First-principles data

Nb4GaC2Sb (P-6m2), at 3 GPa
functional: DFT-PBEsol
density of states within about 0.2 eV of the Fermi energy: 0.361 states/eV per atom

Hf2Ru3N5 (I4/mmm)
functional: DFT-r2SCAN
atomic volume: 10.6 Å³/atom

Zn₄InPbSi₂As₈ (Amm2), +2% uniaxial deformation along [010]
functional: DFT-r2SCAN
a-axis lattice constant: 8.112 Å
unit-cell parameter b: 8.300 Å
c: 11.25 Å
mass density: 5.433 g/cc
mean nearest-neighbour (NN) spacing: 2.429 Å
shortest In–neighbor distance in the first coordination shell: 2.638 Å

TiMoCo₆ (Fm3̄m)
functional: PET-OMat-S (machine-learned potential)
G_H: 117.8 GPa
Hill-averaged Young's modulus: 295.7 GPa
stiffness matrix element C11: 296.2 GPa
stiffness matrix element C12: 153.4 GPa
stiffness matrix element C44: 164.8 GPa
Hill-averaged Poisson ratio: 0.255

FeCu₂Pt₂Pd₄ (Imm2)
functional: EAM (force field)
atomic volume: 13.6 Å³/atom

B2 PdCu (Pm-3m)
functional: PET-OMat-S (machine-learned potential)
atomic volume: 13.6 Å³/atom
observed: volume 13.34 Å³/atom (diffraction)

Hf₄MgN₂S (P6̄m2)
functional: DFT-r2SCAN
atomic volume: 15.7 Å³/atom

UNiP₂ (P4/nmm)
functional: DFT-PBEsol
atomic volume: 15.3 Å³/atom